Simulation summary

Crystal & Symmetry & System & observed & Theory & Remark & Result \\
\hline
TaWC2 & P4/mmm, no. 123 & - & - & DFT-LDA & - & mean atomic volume 10.4 Å³ per atom \\
Ge2C3 & R3m, no. 160 & - & - & SevenNet-l3i5 (machine-learned potential) & doubtful: it includes the strain energy of another functional's geometry & enthalpy of formation 0.85 eV/atom \\
Si3GeC4 & P-43m & - & - & GFN1-xTB (tight binding) & - & bulk modulus B0 194 GPa \\
RuPdSi4 & R-3m & neutral Pd interstitial, 24-atom cell, from the pure elements & - & PET-OMAD-S (machine-learned potential) & doubtful: it relaxed to a cell whose proportions differ from the given one's by over 8% & defect formation enthalpy ΔHf -0.45 eV \\
MgTa2O6 & P42/mnm & (001) surface, 4.6 Å film & bulk MgTa2O6 (P42/mnm): band gap = 4.28 eV (absorption edge in optical transmission) & GGA-PBEsol & - & theoretical Eg 1.53 eV \\
manganese(II) sulfide & Cmc21, no. 36 & As replacing S, 1 in 16 & - & GGA-PBE & - & net magnetic moment of the simulation cell (spin only) 1 μ_B; maximum atom-resolved spin moment 3.866 μ_B \\
SnSi4Ge5 & I-4m2 & neutral Si interstitial, 30-atom cell, from the pure elements & - & r²SCAN & - & defect formation enthalpy ΔHf 4.30 eV \\
ordered Ga0.25In0.75N & P-43m, no. 215 & Mg replacing Ga, 1 in 4 & - & PBEsol+D3 & - & theoretical E_LUMO − E_HOMO 0.000 eV \\
AlSc2N3 & Immm, no. 71 & - & - & revPBE & doubtful: it includes the strain energy of another functional's geometry & enthalpy of formation -1.64 eV/atom \\
Sr2CuO2I2 & I4/mmm, no. 139 & free-standing 2D crystal, 2 layers & - & PBE+D3(BJ) & - & cleavage energy Ecl 0.33 J m⁻² \\
CoNi3Si2 & P21/m, no. 11 & - & - & GGA-PBEsol & - & cell parameter a 4.948 Å; b lattice parameter 3.651 Å; c 7.003 Å; ρ_calc 7.644 g cm⁻³; average nearest-neighbor distance ⟨dNN⟩ 2.290 Å; cell angle beta (conventional cell) 90.23 deg \\
TaNbC2 & P1 & - & - & revPBE & - & density of electronic states g(E) within roughly 0.4 eV on either side of the Fermi level 0.328 states/eV per atom \\
SnZnSi2O6 & C2/c, no. 15 & (001) facet, 7.7 Å film & - & PBE0@PBE & - & CBM depth below vacuum 2.60 eV \\
ordered BeIr2Ga0.5Al0.5 & R-3m, no. 166 & neutral Ir vacancy (next to 1 Al, 4 Be and 3 Ga), 32-atom cell & - & r²SCAN & - & density of electronic states g(E) within roughly 0.4 eV on either side of the Fermi level 0.309 states/eV per atom \\
MnCoNi6 & P4/mmm, no. 123 & - & - & GGA-PBEsol & - & mean atomic volume 10.6 Å³ per atom \\
Bi3SbSeSTe4 & - & neutral antisite Sb on the Bi sublattice (next to 1 Se and 5 Te) in a sheet, 20-atom cell, from the pure elements & - & r²SCAN+rVV10 & doubtful: it includes the strain energy of another functional's geometry & defect formation enthalpy ΔHf 0.30 eV \\
Y2PCl3 & P4/mmm, no. 123 & Si replacing P, 1 in 4 & - & GGA-PBEsol & - & cell parameter a 5.511 Å; c 5.214 Å; average distance from the dopant site to its 4 nearest neighbors 2.866 Å; change in cell volume per atom 1.127 % \\
HfZrSe2S2 & - & sheet & - & GGA-PBEsol & - & alloy formation energy referenced to the corresponding HfZrS4 and HfZrSe4 sheets 1.166 meV/atom \\
In2GaAs3 & I-4m2, no. 119 & (100) facet, 4.2 Å film & - & PBE+D3(BJ) & - & CBM depth below vacuum 3.87 eV \\
AuAg3 & P-6m2, no. 187 & Pt replacing Au, 11.1% Pt & - & GGA-PBEsol & - & density of electronic states g(E) within roughly 0.4 eV on either side of the Fermi level 0.306 states/eV per atom \\
InSc3O6 & R3, no. 146 & - & - & GGA-PBEsol & - & Debye characteristic temperature from elastic data 582.2 K \\
Al2SeS & R3m & sheet, 4 layers & - & PBE+D3 & doubtful & IP 5.45 eV \\
La2HfWO8 & Pc, no. 7 & neutral La vacancy (site 1 of 2), 24-atom cell & - & GGA-PBE & - & net magnetic moment of the simulation cell (spin only) 2.998 μ_B; maximum atom-resolved spin moment 0.540 μ_B \\
FePd & P63/mmc & (10-10) surface, 4.6 Å film & - & GGA-PBE & - & magnetic moment per atom 1.66 μ_B/atom \\
Au3In2Sb & C2/m, no. 12 & (010) facet, 5.2 Å film & - & GGA-PBEsol & doubtful & density of electronic states g(E) within roughly 0.2 eV on either side of the Fermi level 0.359 states/eV per atom \\
3C-silicon carbide & F-43m, no. 216 & (110) facet, 9.3 Å film, hydrogen-capped & bulk SiC (cubic, F-43m): smallest direct gap = 6.0 eV (300 K) & DFT-LDA & - & theoretical minimum vertical band gap 1.968 eV \\
lithium orthothiophosphate & I-42m, no. 121 & - & - & PBEsol0 & - & theoretical Eg 4.64 eV \\
C15 NbCr2 & - & neutral Nb vacancy, 24-atom cell, Nb-rich & - & DFT-LDA & doubtful: it includes the strain energy of another functional's geometry & defect formation enthalpy ΔHf 4.61 eV \\
SnSi2 & Imm2, no. 44 & (010) facet, 18.4 Å film, hydrogen-capped & - & DFT-LDA & - & theoretical Eg 0.41 eV \\
Al2NP & P3m1, no. 156 & - & - & GGA-PBEsol & - & shear modulus (VRH average) 55.07 GPa; Young's modulus E in the Hill approximation 142.8 GPa; elastic constant C11 184.2 GPa; elastic constant C12 82.89 GPa; elastic constant C13 66.99 GPa; elastic constant C33 255.6 GPa \\
SrCd2PSb & P3m1, no. 156 & - & - & GGA-PBEsol & - & theoretical Eg 0.00 eV \\
SnPb3O4 & I4mm & sheet, 1 layer & - & HSE06@PBE & - & theoretical Eg 3.26 eV \\